{"compound": "delafossite YCuO2", "space_group": "R-3m", "system": "niobium replacing copper, with 14.3% niobium", "method": "r2SCAN meta-GGA", "remark": "doubtful: the cells may differ in a second way, such as a distortion that only some of them made, so their differences needn't come from the stated change", "highest spin magnetic moment among all atomic sites [μ_B]": 0.736}
{"compound": "GdBiO4", "space_group": "P21/c", "method": "BEEF-vdW", "highest spin magnetic moment among all atomic sites [μ_B]": 6.757}
{"compound": "MgSnFeF6(100) surface", "space_group": "C2", "system": "5.3 Å thin film", "method": "AM05", "highest spin magnetic moment among all atomic sites [μ_B]": 3.622}
{"compound": "CaC2N2S2", "space_group": "C2/c", "system": "yttrium replacing calcium, with 25% yttrium", "method": "BEEF-vdW", "highest spin magnetic moment among all atomic sites [μ_B]": 0.318}
{"compound": "CuSnF6", "space_group": "P-1", "method": "vdW-DF", "highest spin magnetic moment among all atomic sites [μ_B]": 0.734}
{"compound": "VAlF5", "space_group": "Immm", "method": "DFT (PBEsol)", "highest spin magnetic moment among all atomic sites [μ_B]": 2.340}
{"compound": "GdTe2", "space_group": "P4/nmm", "system": "(100) surface, 11.0 Å film", "method": "HSE06 hybrid DFT", "highest spin magnetic moment among all atomic sites [μ_B]": 7.085}
{"compound": "NiAsO4", "space_group": "I41md", "method": "GAM", "highest spin magnetic moment among all atomic sites [μ_B]": 0.826}
{"compound": "LiMnF4", "space_group": "P2_1/c", "method": "DFT (PBEsol)", "highest spin magnetic moment among all atomic sites [μ_B]": 3.324}
{"compound": "FeSb2O6(100) surface", "space_group": "P4_2/mnm", "system": "9.4 Å thin film", "method": "HISS", "remark": "doubtful: the result may have an error that comes from the set-up or the analysis", "highest spin magnetic moment among all atomic sites [μ_B]": 4.079}
{"compound": "FeSO4F", "space_group": "C2/c", "method": "MGGAC", "remark": "not the ground state", "highest spin magnetic moment among all atomic sites [μ_B]": 4.319, "measured": "ordered moment 4.32 μB (for Fe, at 2 K, by neutron diffraction)"}
{"compound": "Gd3CuO6(110) surface", "space_group": "P-1", "system": "8.8 Å thin film", "method": "DFT (PBEsol)", "highest spin magnetic moment among all atomic sites [μ_B]": 6.835}
{"compound": "Fe4Ni5", "system": "(100)-cut slab, film thickness ~11 Å, {110}-oriented with respect to the parent cubic axes", "method": "HSE06 hybrid DFT", "highest spin magnetic moment among all atomic sites [μ_B]": 3.337}
{"compound": "nickel(II) stannate", "space_group": "R-3", "method": "SOGGA", "highest spin magnetic moment among all atomic sites [μ_B]": 1.560}
{"compound": "CoO", "space_group": "P63mc", "system": "(10-10) surface, 14.9 Å film", "method": "BEEF-vdW", "remark": "not the ground state", "highest spin magnetic moment among all atomic sites [μ_B]": 2.149}
{"compound": "Cr2Ag2SbS6(010) surface", "space_group": "C2/m", "system": "16.1 Å thin film", "method": "HISS", "highest spin magnetic moment among all atomic sites [μ_B]": 2.947}
{"compound": "VCl2I", "space_group": "Amm2", "method": "HISS", "highest spin magnetic moment among all atomic sites [μ_B]": 1.872}
{"compound": "CaMnF5", "space_group": "C2/c", "method": "vdW-DF2", "remark": "not the ground state", "highest spin magnetic moment among all atomic sites [μ_B]": 3.617}
{"compound": "SrNi4O8", "space_group": "R-3m", "method": "HSE03", "highest spin magnetic moment among all atomic sites [μ_B]": 1.722}
{"compound": "Ca6TiO8", "space_group": "Fm-3m", "system": "nitrogen replacing oxygen (5-fold site), with 12.5% nitrogen", "method": "vdW-DF-C09", "remark": "doubtful: the cells may be in different spin or electronic states, so their differences needn't come from the stated change", "highest spin magnetic moment among all atomic sites [μ_B]": 0.681}
{"compound": "high-pressure Ama2 lithium tetrahydridoborate", "system": "neutral copper interstitial, 48 atoms/cell", "method": "TASK", "highest spin magnetic moment among all atomic sites [μ_B]": 0.164}
{"compound": "KGeVCl6", "space_group": "P312", "method": "TASK", "highest spin magnetic moment among all atomic sites [μ_B]": 2.314}
{"compound": "H4FeO2Br2", "space_group": "C2/m", "method": "DFT (PBEsol)", "highest spin magnetic moment among all atomic sites [μ_B]": 3.368}
{"compound": "Ruddlesden-Popper Ba2SnO4", "space_group": "I4/mmm", "system": "Re substituting for Sn, 1 in 5", "method": "DD-PBE0", "remark": "doubtful: differences from other cells or methods may come from unequal k-meshes, smearings or other settings", "highest spin magnetic moment among all atomic sites [μ_B]": 1.749}